Computed values

According to DFT-HSE06, trigonal Cd3HgSTe3 (P3m1) (uniaxial strain ∥ [11-20]: -1.5%) has a theoretical minimum vertical band gap of 0.308 eV.
At the HISS+SOC level, Ge4SnTe5 (R-3m) shows a theoretical minimum vertical band gap of 0.173 eV.
At the GW (G₀W₀@HSE06) level, rhombohedral Pb4SSe3 (R3m) shows a theoretical minimum vertical band gap of 2.152 eV.
According to DFT-HSE06, monoclinic Li2LaAlTe4 (P2/m) has a theoretical minimum vertical band gap of 0.822 eV.
According to DFT-HSE06, monoclinic Cu2Ga2S3Se (Cm) has a theoretical minimum vertical band gap of 1.304 eV. In the lab, CuGaS1.5Se0.5 (alloy, I-42d) shows a band gap of 2.29 eV (experimental value quoted from Samanta).
According to rev-vdW-DF2, monoclinic Tl4AgBr3I2 (C2/m) has a theoretical minimum vertical band gap of 2.077 eV.
At the DFT-HSE06 level, monoclinic Mg3PBr3 (Pm) shows a theoretical minimum vertical band gap of 2.878 eV.
According to TASK, monoclinic ZnCdSSe (Cm) has a theoretical minimum vertical band gap of 2.623 eV. Experiment gives Cd0.5Zn0.5S0.5Se0.5 (wurtzite, P63mc) a band gap of 2.43 eV (film, 300 K, optical transmission).
According to evGW@r2SCAN, rhombohedral InGa3P3As (R3m) (under biaxial strain of -0.5% in the (0001) plane) has a theoretical minimum vertical band gap of 1.407 eV.
According to DFT-HSE06, monoclinic Bi2Ti4O11 (C2/m) (under biaxial strain of +1% in the (001) plane) has a theoretical minimum vertical band gap of 3.984 eV, a strain energy per atom of 2.104 meV atom⁻¹ and an average of the two in-plane principal stresses (tension taken as positive) of 2.768 GPa.
According to DFT-r2SCAN, monoclinic BaBiO3 (C2/m) (+2% biaxial strain in the (001) plane) has a theoretical minimum vertical band gap of 1.268 eV.
According to HSE12s, Sr3Bi2 (P-3m1) has a theoretical minimum vertical band gap of 0.637 eV.